Simulation summary

r²SCAN gives yttrium(III) phosphate (P6_222) a volume per atom of 20.4 Å³/atom. As measured, YPO4 (I41/amd) has a volume of 11.90 Å³/atom (diffraction).